Computed values

- InHf (Pnma): DFT (PBEsol) density 11.13 g/cm³, mean distance to the nearest neighbour 2.826 Å, lattice constant a 7.545 Å, lattice constant b 4.087 Å, lattice constant c 5.678 Å, mean distance from the In site to its 9 nearest neighbours 2.945 Å
- HfSnSiO6 (P2): DFT (PBE) mean distance from the Hf site to its 4 nearest neighbours 1.940 Å
- Li4BaN2 (I41/amd), +1% biaxial strain in the (110) plane: PET-OMat-S (machine-learned potential) volume 15.4 Å³ per atom
- ordered Ga0.5Al0.5As (P3m1): PET-OMat-S (machine-learned potential) volume 23.7 Å³ per atom
- PtCo (Pm-3m): r2SCAN meta-GGA magnetic moment 1.21 μB per atom; vs experiment: PtCo (CuAu type, P4/mmm): saturation moment per atom = 1 μB (0 K, ordered state)
- AlNiCoTi (P4mm): r2SCAN meta-GGA magnetic moment 0.32 μB per atom
- ordered PbSn4Se2.5Te2.5 (Cm), -1.6% biaxial strain in the (001) plane: r2SCAN meta-GGA energy relative to the unstrained cell 2.747 meV/atom, mean in-plane stress, positive in tension -0.896 GPa
- MnTeO3F (P21/c): PBE+U magnetic moment 0.67 μB per atom
- gudmundite (FeSbS): HSE06 hybrid DFT calculated band gap 1.37 eV
- Ag2YAuCl6 (Fm-3m): SevenNet-0 (machine-learned potential) lowest optical phonon at the zone centre (negative if imaginary) -103.5 cm⁻¹
- NiO (R-3m): HSE03 largest spin moment on one atom 1.662 μB; vs experiment: ordered moment = 1.8 μB (NaCl type, rhombohedrally distorted, for Ni)
- cuprite (Cu2O): DFT (PBE) volume 13.3 Å³ per atom; vs experiment: volume = 12.97 Å³/atom (diffraction)